Q: What does PBEsol give for orthorhombic InAl₅P₆ [C222, no. 21] (-1.5% biaxial strain parallel to (001))?
A: The theoretical smallest direct gap is 1.560 eV.

Task: estimate the WC result for AlB2-type vanadium diboride.
Answer: volume 7.7 Å³/atom
Experimentally, it has a volume of 7.82 Å³/atom (diffraction).

Q: What does PBEsol+DMFT give for LaMnIn5 [P4/mmm] (+1% biaxial strain in the (100) plane)?
A: The largest lasting moment of a d shell in the paramagnet is 2.958 μB and the largest instantaneous moment of a d shell is 3.226 μB.

Q: What does PBEsol give for DyRu2Si2 [I4/mmm]?
A: The volume is 16.3 Å³/atom.
As measured, DyRu2Si2 (I4/mmm) has a volume of 16.04 Å³/atom (diffraction).